Formula  Symmetry  System  expt.  Functional  Remark  Result
ordered Sn0.25Si0.75  P3m1  under 3 GPa  -  PBEsol  without LO-TO splitting  top zone-centre optical mode 477 cm-1
PbSrZr2O6  P4/mmm  -  -  PBE  doubtful  electron effective mass 0.84 mₑ
chalcopyrite CuGaSe2  -  under 4 GPa  CuGaSe2 (chalcopyrite, I-42d) at ambient pressure: a = 5.614, c = 11.022 Å (X-ray diffraction), density = 5.56 g/cm³  PBEsol  -  a-axis length 5.484 Å; c-axis lattice parameter 10.89 Å; D_calc 5.904 g/cm3; mean NN distance 2.356 Å; shortest Ga nearest-neighbour distance 2.396 Å; largest Ga–ligand distance in the first coordination shell 2.396 Å
MgCu2Se2  P-4m2  -  -  PET-MAD-S 1.6 (machine-learned potential)  without LO-TO splitting  top zone-centre optical mode 288 cm-1
rock-salt YSe  Fm-3m  -  volume = 23.19 Å³/atom (diffraction)  PBEsol  -  average volume per atom 23.0 Å³/atom
RuNbO4  I-4m2  -  -  HSE06  -  maximum local spin moment 0.646 μB
ordered Ga0.5Al0.5P0.5As0.5  Pmm2  -2.4% [010] uniaxial strain, lateral dimensions fixed  -  PBEsol  -  theoretical direct band gap 1.105 eV
ordered Ge0.375Si0.625  P3m1  biaxially strained by -1% in the (0001) plane  -  PBEsol  -  a-axis length 3.855 Å; c-axis lattice parameter 12.89 Å; D_calc 3.587 g/cm3; mean NN distance 2.366 Å; shortest Ge nearest-neighbour distance 2.377 Å; largest Ge–ligand distance in the first coordination shell 2.461 Å
cubic Li3Sb  -  -  -  LDA  -  Voigt–Reuss–Hill shear modulus 32.26 GPa; VRH Young's modulus 75.63 GPa; elastic tensor component C11 57.05 GPa; elastic tensor component C12 29.16 GPa; elastic tensor component C44 55.96 GPa
HfGeSi2O8  P2221  -  -  r²SCAN  -  formation enthalpy -2.74 eV atom⁻¹
CoAgSn2  Pmn2_1  -  -  PET-OMat-S (machine-learned potential)  -  lowest Γ-point phonon frequency excluding acoustic modes (imaginary reported as negative) 38.85 cm-1
InGaPAs  I212121  -  -  PBE  -  formation enthalpy -0.30 eV atom⁻¹
Cd4SnSiO8  P2/m  -  -  PBE  -  formation enthalpy -1.43 eV atom⁻¹
TaGeSi  Fdd2  +1% [100] uniaxial strain  -  PET-OMat-S (machine-learned potential)  -  average volume per atom 15.7 Å³/atom
CuAu-type In0.5Ga0.5P  -  -  -  PBEsol  -  formation enthalpy -0.27 eV atom⁻¹
ordered Ba0.5Sr0.5TiO3  Fm-3m  -  -  PET-OMat-S+D3(BJ) (machine-learned potential)  -  average volume per atom 12.5 Å³/atom